Ba2MnSi2O7Cl (P4bm): theory against experiment

Volume: calculated: HSE 15.12 Å³/atom; r2SCAN+U 15.15 Å³/atom | experiment: 14.99 Å³/atom (300 K, diffraction)